Simulation summary

Within r2SCAN meta-GGA, AuNiMn4N2 (11-20) in P-6m2 (film 7.0 angstroms in thickness) is found to have a DOS near EF (about ±0.2 eV) of 0.439 states/eV per atom, a DOS spin polarization near EF of 13.25 % and a highest spin moment of any atom of 3.848 Bohr magnetons. An O_i^0 center in CaSiF6 (calcium hexafluorosilicate) in R-3 (relative to the pure elements, supercell of 32 atoms) was studied in r2SCAN meta-GGA, where its ΔEf equals 2.6 eV. A V_O^0 center (site 1 of 4) in ThBaP2O8 in C2/c (relative to the pure elements, supercell of 48 atoms) was studied in HSE06 hybrid DFT (remark: doubtful: it includes the strain energy of another functional's geometry), where its ΔEf equals 4.8 eV. GaInBSb3 (100) in Imm2 (film 8.3 angstroms in thickness) was studied in r2SCAN+SOC, where its vacuum work function equals 4.3 eV. A V_Si^0 center (site 4 of 6) in Ge3Si6C in Imm2 (relative to the pure elements, supercell of 50 atoms) was studied in r2SCAN meta-GGA, where its ΔEf equals 2.1 eV. Cu2SrSe2 (11-20) in P-3m1 (film 6.2 angstroms in thickness) was studied in r2SCAN+D3(BJ), where its electron affinity (EA) equals 2.3 eV. Within DFT (PBEsol), InScY2Na4Se8 in C2/m is found to have a directionally averaged hole effective mass (harmonic mean) of 0.311 m_0 and a formation energy referenced to the P2/m phases of Na2YScSe4 and Na2YInSe4 of 4.783 meV per atom. A Zn_Ti^0 center (site 2 of 4) in In2ZnTi9 in P4/mmm (24-atom host supercell) was studied in HSE06 hybrid DFT, where its DOS near EF (about ±0.4 eV) equals 0.840 states/eV per atom. Hf3PTe3 (010) in P21/m (film 7.6 angstroms in thickness) was studied in vdW-DF-cx (remark: doubtful), where its vacuum work function equals 4.0 eV. Within HSE06 hybrid DFT, the (101) surface of IrCoGe4 in P4/mmm (6.6 Å film) is found to have a calculated bandgap of 0.0 eV. Within DFT (PBEsol), Y substituting for Sr (site 1 of 2) in α-SrSiO3 in C2/c (1 in 6) is found to have a calculated maximum bandgap in the neighbourhood of the Fermi energy of 4.459 eV and a calculated HOMO-LUMO gap of 0.000 eV. Within MACE-MPA-0 (machine-learned potential), a Ni_Al^0 center in AlNi3Co3Nb in Amm2 (relative to the pure elements, supercell of 32 atoms) is found to have a ΔEf of 1.7 eV. A (10-10)-oriented surface of BaHfS3 (barium hafnium sulfide) in R-3c (film 8.1 angstroms in thickness) was studied in r2SCAN meta-GGA, where its electron affinity (EA) equals 4.0 eV. Within HSE06 hybrid DFT, a Si_Rh^0 center in Rh2TiSi in I4/mmm (32-atom host supercell) is found to have a DOS near EF (about ±0.4 eV) of 0.333 states/eV per atom. Within DFT (PBEsol), a Te_Sb^0 center in SbTe5 in P2/m (48-atom host supercell) is found to have a DOS near EF (about ±0.4 eV) of 0.465 states/eV per atom. Within r2SCAN+rVV10, a V_B^0 center (site 3 of 3) in rhombohedral iron chlorine boracite (48-atom host supercell) is found to have a net magnetic moment of the simulation cell (spin only) of 27 Bohr magnetons and a highest spin moment of any atom of 3.712 Bohr magnetons. A Ga_Si center in Mo4C3Si in Pmm2 (substituted fraction x = 1/4) was studied in r2SCAN meta-GGA, where its ΔE_sub equals 1.5 eV. BiSbSe3 in Cm was studied in r2SCAN+D3(BJ), where its calculated bandgap equals 0.5 eV. Within optB88-vdW, Ta substituting for Zr (8-fold site) in Mn5Si3-type Zr5Si3 in P63/mcm (1 in 20) (remark: doubtful: it includes the strain energy of another functional's geometry) is found to have a ΔE_sub of 0.4 eV. A (010)-oriented surface of Cu2GeS3 (copper germanium sulfide) in Imm2 (film 11.0 angstroms in thickness) was studied in HSE06 hybrid DFT, where its calculated bandgap equals 0.8 eV. In the lab, bulk Cu2GeS3 (Cc) shows a band gap of 1.65 eV (powder, 295 K, quantum-efficiency edge). A Cr_V center (9-fold site) in AlV3 in P4/mmm (substituted fraction x = 1/24) was studied in MACE-MPA-0 (machine-learned potential), where its ΔE_sub equals 0.2 eV. Within r2SCAN+D3(BJ)+SOC, eta-Sn4Au (010) in Ccce (film 5.9 angstroms in thickness) (remark: doubtful) is found to have a DOS near EF (about ±0.2 eV) of 0.452 states/eV per atom. BiCa2As (110) in P4/mmm (film 5.0 angstroms in thickness) was studied in HSEsol (remark: doubtful: it includes the strain energy of another functional's geometry), where its γ_surf equals 0.5 J m-2. Within PET-OMat-S (machine-learned potential), SrNi4P2 in Cmmm is found to have a polycrystalline shear modulus in the Voigt-Reuss-Hill approximation of 37.06 GPa, an E_VRH of 97.19 GPa, a polycrystalline Poisson's ratio ν (Hill average) of 0.311, a longitudinal acoustic velocity (polycrystalline average) of 4.728 km/s, a S-wave velocity of the polycrystalline material of 2.474 km/s and a Debye temperature from elastic constants of 333.7 K. Within DFT (PBEsol), the (100) surface of Sc4CS3 in I4/mmm (10.1 Å film) is found to have a vacuum work function of 3.0 eV. Within DFT (PBEsol), Ga5AlV4 in P1 is found to have an E_form of -0.2 eV per atom. GaPt2Mg4Si (11-20) in P-6m2 (film 6.5 angstroms in thickness) was studied in DFT (PBEsol), where its γ_surf equals 1.2 J m-2. FeMn2 in C2/c was studied in r2SCAN meta-GGA, where its DOS near EF (about ±0.2 eV) equals 1.018 states/eV per atom. A V_Cu^0 center in CuThKS3 in Cmcm (36-atom host supercell) was studied in DSH (remark: doubtful: a hybrid seldom loses a moment, so this one has probably kept a false state from its start), where its calculated maximum bandgap in the neighbourhood of the Fermi energy equals 3.374 eV, its calculated HOMO-LUMO gap equals 0.000 eV, its net magnetic moment of the simulation cell (spin only) equals 0.000 Bohr magnetons and its highest spin moment of any atom equals 0.001 Bohr magnetons. When undoped CuThKS3 (Cmcm) is measured, the band gap is 2.95 eV (optical measurement). A V_Se^0 center (site 2 of 2) in SnCr4Se8 in R-3m (26-atom host supercell) was studied in DFT-LDA (remark: doubtful: the cells may differ in a second way, such as a distortion that only some of them made, so their differences needn't come from the stated change), where its DOS near EF (about ±0.4 eV) equals 0.418 states/eV per atom and its DOS spin polarization near EF equals 69.85 %. antifluorite potassium hexabromorhenate was studied in HSE06 hybrid DFT (remark: not the ground state), where its magnetic moment per atom equals 0.3 μB per atom. A neutral Fe-on-Zr antisite in Zr3FeAl3Si2 in P31m (27-atom cell) was studied in DFT (PBEsol), where its DOS near EF (about ±0.4 eV) equals 0.593 states/eV per atom, its DOS spin polarization near EF equals -15.71 %, its net magnetic moment of the simulation cell (spin only) equals 3.058 Bohr magnetons and its highest spin moment of any atom equals 2.599 Bohr magnetons.